Formula, Symmetry, System, measured, Method, Remark, Result
Cd2MgS3, Cmc21, -, -, r²SCAN+rVV10, no self-trapped carrier was found, hole self-trapping energy 0.00 eV
TaNb2Be9, R-3m, -, -, r²SCAN, -, shear modulus 139 GPa; Young's modulus 324 GPa
Mg3Ga2Se6, P1, -, -, r²SCAN+rVV10, -, shear modulus 19 GPa; Young's modulus 48 GPa
L10 NiPt, P4/mmm, pH: 7, -, "a Pourbaix diagram (r²SCAN, with tabulated energies of ions and oxides)", -, "driving force to decompose in water at pH 7 and 1.23 V 1.72 eV per atom; share of its atoms other than O and H that dissolve or leave as gas at pH 7 and 1.23 V 0.00 %; volume of the solids with oxygen that it turns into at pH 7 and 1.23 V, over its own 2.5"
PTa(1 1 0) surface, I41md, -, -, RPBE, -, adsorption energy of CO by RPBE -1.40 eV
LiMgZr, P4/nmm, -, -, r²SCAN, -, volume 22 Å³/atom
AsN3Th3(10-10) surface, R-3, -, -, r²SCAN+rVV10, about 0.8 eV more on a face of like energy, semilocal ionisation energy 2.82 eV; semilocal electron affinity 2.35 eV
Hf2TiN3, P63mc, -, -, r²SCAN, -, calculated band gap 0.0 eV
ZnAlPS, R3m, V on Al's site, -, "r²SCAN, against HSE06's band edges", -, "defect's donor level, below the conduction-band bottom 2.39 eV; defect's acceptor level, above the valence-band top 2.50 eV; defect's deepest level, from the nearer band edge 0.62 eV"
CrO3Y, Pnma, -, -, HSE, -, calculated band gap 4.4 eV
SbScTe3, Pnma, -, -, r²SCAN+rVV10, -, density 5.62 g/cm³; energy above competing phases 24 meV/atom; cohesive energy 3.67 eV/atom
NbO5RbTi(0 0 1) surface, Pnma, -, -, r²SCAN, -, surface energy 0.3 J/m2
CN2Zn, I-42d, -, band gap 4.32 eV (indirect gap), DD-r²SCANH with spin-orbit coupling, -, calculated band gap 6.1 eV
HgO28Ta8Zn7, C2, -, -, r²SCANh, -, calculated least direct gap 4.32 eV; calculated band gap with spin-orbit coupling 4.30 eV; density 7.10 g/cm³; energy above competing phases 102 meV/atom
PtAl7W12O48, P1, -, -, r²SCAN, -, bulk modulus 36 GPa
Co14FeGe, P4/mmm, -, -, r²SCAN, -, largest atomic moment 2.96 μB; magnetisation 1.83 T; size of the spin polarisation at Fermi level 60 %; lead of parallel spins over the best other order 85 meV per magnetic atom
SSc2(10-14) surface, R-3m, -, -, r²SCAN+rVV10, -, work function 3.2 eV
AsGa3Se2Te, Cm, -, -, r²SCAN+rVV10, -, shear modulus 28 GPa; Young's modulus 71 GPa
AlC2Ta3 MAX phase, -, isolated Hf impurity, -, r²SCAN, -, heat of solution of Hf -1.71 eV; heat of solution of Hf at saturation -0.01 eV; change of volume by one atom of Hf 2.1 Å³
GaGeNb(1 0 0) surface, Fdd2, slab: large, -, RPBE, -, adsorption energy of H by RPBE -0.20 eV
La2Mg7, R-3m, -, -, r²SCAN+rVV10, -, density 3.08 g/cm³; energy above competing phases 43 meV/atom; cohesive energy 2.45 eV/atom; states at Fermi level 0.73 per eV per atom
Magnéli phase O17V9, -, -, -, r²SCAN+U, -, free energy of adsorbed OH 0.29 eV; overpotential of oxygen evolution 1.04 V; free energy of the step from OH to O 0.58 eV; distance from 1.6 eV of the free energy of the step from OH to O 1.02 eV
CaAl2Si2-type As2BaCd2, P-3m1, -, -, r²SCAN+rVV10, -, formation energy -0.8 eV/atom
Ge7O40Sr24Zr, Imm2, -, -, r²SCANh, -, formation energy -2.8 eV/atom
Cu19Sn16, P1, -, -, r²SCAN+rVV10, -, bulk modulus 99 GPa
BiO2Y2(1 0 3) surface, I4/mmm, -, -, r²SCAN+rVV10, -, surface energy 1.0 J/m2
Fe3Al8, C2/c, -, -, r²SCAN, -, elongation of the equilibrium shape 1.05; flatness of the equilibrium shape 1.04; share of the equilibrium shape on its main form of face 15 %; mean surface energy of the equilibrium shape 1.641 J/m²; formation energy of a 5 nm particle -0.048 eV per atom; sphericity of the equilibrium shape 0.96
CdCsSe3Tm, Cmcm, -, -, r²SCAN+rVV10, 4f moments left out, magnetic moment 0.0 μB/atom
Ti3TaIn2, P4/mmm, -, -, r²SCAN+rVV10, the magnetic order is undecided, magnetic moment 0.0 μB/atom
Te4V5, C2/m, -, -, r²SCAN+rVV10, -, largest atomic moment 2.24 μB; magnetisation 0.17 T; size of the spin polarisation at Fermi level 41 %
HfTa2C2, Immm, -, -, GGA-PBEsol, -, volume 13 Å³/atom
C8FeV15, Cm, -, -, r²SCAN, -, volume 11 Å³/atom